DFT results

Q: What does AM05 give for the (100) face of BaCuPS4 (space group I-4, tetragonal) (6.8 Å thin film) (remark: doubtful: it includes the strain energy of another functional's geometry)?
A: The surface energy is 0.14 J/m2.

Task: estimate the HSE06 result for Y4Rh3Au (space group P4/mmm, tetragonal).
Answer: electronic DOS in a window of about ±0.4 eV centered on the Fermi energy 0.438 states/eV per atom

Q: What does PBEsol give for Sn3Ge3Si5C (space group Cm, monoclinic)?
A: The ΔE_f is 0.26 eV per atom.

Q: What does r2SCAN+rVV10 give for the (101) face of Nb4AlB (space group P4/mcc, tetragonal) (7.7 Å thin film)?
A: The WF is 3.87 eV.

Q: What does BEEF-vdW give for the (10-10) face of Sr2MgNiIn6 (space group P-3m1, trigonal) (17.9 Å thin film) (remark: doubtful)?
A: The electronic DOS in a window of about ±0.2 eV centered on the Fermi energy is 0.545 states/eV per atom.

Q: What does MACE-MPA-0 (machine-learned potential) give for Ta4Cr3WN4 (space group I4mm, tetragonal)?
A: The v_t (polycrystal) is 2.873 km s⁻¹ and the elastic-constant Debye temperature T_D is 425.6 K.

Task: estimate the HSE06 result for the (11-20) surface of Ag3Cu2Al3 (space group R3m) (5.7 Å film).
Answer: WF 4.07 eV

Task: estimate the r2SCAN result for the (110) face of ThSb (thorium monoantimonide) (space group Pm-3m, cubic) (13.5 Å thin film).
Answer: surface energy 0.77 J/m2

Task: estimate the vdW-DF2 result for SrLa7 (space group Immm, orthorhombic).
Answer: electronic DOS in a window of about ±0.2 eV centered on the Fermi energy 1.680 states/eV per atom

Task: estimate the DD-PBE0 result for a lutetium atom occupying a gadolinium lattice site (LuGd) (site 1 of 3) in monoclinic gadolinia (1 out of 12).
Answer: computed largest spacing between adjacent energy levels near the Fermi level 5.487 eV, computed energy gap between occupied and unoccupied states 5.487 eV, total spin moment m_s of the cell 77 μB and maximum site-projected spin moment 6.918 μB
In the lab, Gd2O3 (C2/m) shows an optical gap of 5.1 eV (roughly, at an unstated temperature, by electron energy-loss spectroscopy, on a thinned polycrystal).

Q: What does r2SCAN give for an indium atom occupying a palladium lattice site (InPd) in Co3Pt2Pd2Ni (space group P-4m2, tetragonal) (1 out of 8)?
A: The substitutional energy is -0.08 eV.

Q: What does PBEsol+DMFT give for a molybdenum atom occupying a tin lattice site (MoSn) in kesterite-type CZTS (1 out of 5)?
A: The largest paramagnetic-state d-shell local moment at long times is 1.753 μB and the instantaneous d-shell moment (maximum over sites) is 2.275 μB.

Q: What does PBEsol give for FeMn2CoNi8 (space group P-31m, trigonal)?
A: The longitudinal sound velocity v_l (polycrystalline) is 5.897 km s⁻¹, the v_t (polycrystal) is 3.259 km s⁻¹ and the elastic-constant Debye temperature T_D is 491.8 K.

Q: What does PBEsol give for an antimony atom occupying a tin lattice site (SbSn) (site 5 of 7) in ordered Sn0.4375Ge0.375Si0.1875 (space group P3m1, trigonal) (1 out of 21)?
A: The electronic DOS in a window of about ±0.4 eV centered on the Fermi energy is 0.211 states/eV per atom.

Q: What does r2SCAN+SOC give for CrBr2 (space group P42/mnm)?
A: The net magnetic moment μ is 1.33 μB/atom.

Q: What does r2SCAN+D3(BJ)-ATM give for a neutral niobium vacancy (VNb) (site 7 of 7) in Nb13Rh3 (space group Amm2, orthorhombic) (32-atom cell, Nb-rich growth conditions) (remark: doubtful: it includes the strain energy of another functional's geometry)?
A: The energy of formation is 3.04 eV.

Q: What does DD-RSH-CAM give for a neutral oxygen self-interstitial (O_i) in YZnAsO (space group R-3m, rhombohedral) (32 atoms/cell)?
A: The computed largest spacing between adjacent energy levels near the Fermi level is 1.429 eV and the computed energy gap between occupied and unoccupied states is 1.429 eV.
As measured, undoped YZnAsO (P4/nmm) has a band gap of 1.9 eV (optical).

Q: What does LDA (VWN) give for Ta2VCr (space group P4/mmm, tetragonal) (remark: doubtful: it includes the strain energy of another functional's geometry)?
A: The alloy formation enthalpy from the P4/mmm parent compounds V3Cr and Ta3Cr is 2.846 meV per atom.

Task: estimate the r2SCAN result for the (11-20) face of Cd2ZnSSe2 (space group P3m1, trigonal) (6.2 Å thin film).
Answer: surface energy 0.42 J/m2

Q: What does HSE03 give for CaScCu2Ge2 (space group P-3m1, trigonal)?
A: The electronic DOS in a window of about ±0.2 eV centered on the Fermi energy is 0.359 states/eV per atom.

Q: What does PBEsol give for an aluminum atom occupying a zinc lattice site (AlZn) in Pd9CuZn2 (space group P4/mmm, tetragonal) (1 out of 8)?
A: The substitutional energy is -1.25 eV.

Q: What does vdW-DF3-opt2 give for the (101) face of Ti5Ru4Al (space group P4/mmm, tetragonal) (12.0 Å thin film)?
A: The WF is 4.06 eV.

Task: estimate the PBEsol result for the (0001) surface of RhPt3Pd3 (space group R-3) (9.0 Å film).
Answer: WF 5.54 eV

Task: estimate the r2SCAN result for the (001) face of ScW (space group P4/nmm, tetragonal) (22.5 Å thin film).
Answer: electronic DOS in a window of about ±0.2 eV centered on the Fermi energy 0.748 states/eV per atom

Q: What does r2SCAN give for a neutral aluminum self-interstitial (Al_i) in GaAlS3 (space group R32, rhombohedral) (70 atoms/cell)?
A: The largest displacement magnitude among host-lattice atoms is 0.540 Å.

Q: What does optPBE-vdW give for the (001) face of RbMnO4 (rubidium permanganate) (space group Pnma, orthorhombic) (3.8 Å thin film) (remark: doubtful: it includes the strain energy of another functional's geometry)?
A: The surface energy is 0.23 J/m2.

Task: estimate the HSE06 result for Zr substituting for Bi in Cs2LiBiCl6 (space group Fm-3m) (1 in 4) (remark: doubtful: it includes the strain energy of another functional's geometry).
Answer: substitutional energy -3.29 eV

Task: estimate the r2SCAN result for the (110) face of Mg3Gd (space group Fm-3m, cubic) (5.1 Å thin film) (remark: not the ground state).
Answer: surface energy 0.86 J/m2

Task: estimate the LDA result for the (001) face of RhCu (space group I41/amd, tetragonal) (11.1 Å thin film).
Answer: electronic DOS in a window of about ±0.2 eV centered on the Fermi energy 1.586 states/eV per atom

Task: estimate the HSE12s result for the (001) face of Fe5Co6Si (space group Immm, orthorhombic) (11.8 Å thin film) (remark: doubtful: it includes the strain energy of another functional's geometry).
Answer: surface energy 2.75 J/m2

Task: estimate the r2SCAN result for FeCoNi3Pt3 (space group C2/m, monoclinic) (remark: doubtful: the cell and its end members may not have kept one structure).
Answer: alloy formation enthalpy from the Fm-3m parent compounds FeCoPt6 and FeCoNi6 -40.40 meV per atom

Task: estimate the GAM result for a neutral zinc-on-platinum antisite (ZnPt) (5-fold site) in Ba2Pt3ZnSi4 (space group P-4m2, tetragonal) (30 atoms/cell).
Answer: electronic DOS in a window of about ±0.4 eV centered on the Fermi energy 0.444 states/eV per atom